Calculated properties

r2SCAN+U run on BaSr3Fe4O11 in #65 finished: net spin moment = 0.00 μB/atom
r²SCAN run on MnPtGe in #62 finished: net spin moment = 0.00 μB/atom; vs measured: MnPtGe (P-62c): saturation moment per atom = 1.1 μB (powder, 1.8 K, SQUID magnetometry)
r²SCAN run on vanadium(V) oxyfluoride (VOF3) in #82 finished: net spin moment = 0.00 μB/atom
r2SCAN+U run on CoTiAs2O6 in #14 finished: net spin moment = 0.00 μB/atom
HSE06+D3 run on RbAuCO3 in #69 finished: net spin moment = 0.00 μB/atom
r2SCAN+rVV10 run on BaSrOTe in #129 finished: net spin moment = 0.00 μB/atom
r²SCAN run on LaBe2H7 in #11 finished: net spin moment = 0.00 μB/atom
r2SCAN+rVV10 run on TiNiP in #62 finished: net spin moment = 0.00 μB/atom
r²SCAN run on Sr2Ru3O10 in #12 finished: net spin moment = 0.00 μB/atom
r²SCAN run on Sr3CoON2 in #123 finished: net spin moment = 0.00 μB/atom
r²SCAN run on CeCoRuAs2 in #67 finished: net spin moment = 0.00 μB/atom
r2SCAN+U run on Ti2VF9 in #10 finished: net spin moment = 0.00 μB/atom